Calculated properties

PW91 predicts that zincblende GaAs ((001) biaxial strain, ε = -2.4%) (remark: without LO-TO splitting) has a highest-frequency Γ mode without LO–TO splitting of 268 cm⁻¹. Measurements on unstrained GaAs (F-43m) find a highest zone-centre phonon of 269.1 cm⁻¹ (polycrystal, 295 K, micro-Raman).

PET-OMat-S (machine-learned potential) predicts that Cu₄Ag₂Ni in #107 (remark: without LO-TO splitting) has a highest-frequency Γ mode without LO–TO splitting of 244 cm⁻¹.

DFT-PBEsol predicts that TiIrCo2 in P4/mmm (remark: without LO-TO splitting) has a highest-frequency Γ mode without LO–TO splitting of 272 cm⁻¹.

PET-OMat-S+D3(BJ) (machine-learned potential) predicts that HfSSe in #164 (under an applied pressure of 8 GPa) (remark: without LO-TO splitting) has a highest-frequency Γ mode without LO–TO splitting of 354 cm⁻¹.

DFT-PBE predicts that ordered Sn₀.₂Si₀.₈C in #156 (remark: without LO-TO splitting) has a highest-frequency Γ mode without LO–TO splitting of 903 cm⁻¹.

GFN1-xTB (tight binding) gives ordered Ge₀.₇₅Si₀.₂₅ in #164 ((112̄0) biaxial strain, ε = +1%) (remark: without LO-TO splitting) a highest-frequency Γ mode without LO–TO splitting of 317 cm⁻¹.

DFT-PBEsol predicts that 2H-AlN (ε_[0001] = +2%, uniaxial) (remark: without LO-TO splitting) has a highest-frequency Γ mode without LO–TO splitting of 695 cm⁻¹. As measured, AlN (F-43m) has a highest zone-centre phonon of 646 cm⁻¹ (film, infrared spectroscopic ellipsometry).

PET-OMat-S (machine-learned potential) predicts that H₂PbCr₂As₂O₁₀ in #12 (remark: without LO-TO splitting) has a highest-frequency Γ mode without LO–TO splitting of 3429 cm⁻¹.

PET-OMat-S (machine-learned potential) predicts that ordered InAs₀.₅Sb₀.₅ in #31 (remark: without LO-TO splitting) has a highest-frequency Γ mode without LO–TO splitting of 198 cm⁻¹.

DFT-PBE predicts that Zr₆CN₃ in #146 (remark: without LO-TO splitting) has a highest-frequency Γ mode without LO–TO splitting of 550 cm⁻¹.

PET-MAD-S 1.6 (machine-learned potential) predicts that ordered Cd₀.₅Hg₀.₅S in #156 (ε = +2% along [0001], all other strain components zero) (remark: without LO-TO splitting) has a highest-frequency Γ mode without LO–TO splitting of 281 cm⁻¹.

PET-OMat-S (machine-learned potential) gives Ni₁₀ZrSr in #191 (remark: without LO-TO splitting) a highest-frequency Γ mode without LO–TO splitting of 351 cm⁻¹.

DFT-PBEsol predicts that Al₂Ni in #71 (-2.4% (001) biaxial strain, out-of-plane dimension fixed) (remark: without LO-TO splitting) has a highest-frequency Γ mode without LO–TO splitting of 481 cm⁻¹.

DFT (r2SCAN) predicts that B2 MgAg in Pm-3m (remark: without LO-TO splitting) has a highest-frequency Γ mode without LO–TO splitting of 208 cm⁻¹.

DFT-PBE gives Sn₂CdHgBa₄ in #166 (remark: without LO-TO splitting) a highest-frequency Γ mode without LO–TO splitting of 89 cm⁻¹.

DFT-PBE gives Al₂Mo in #139 (remark: without LO-TO splitting) a highest-frequency Γ mode without LO–TO splitting of 305 cm⁻¹.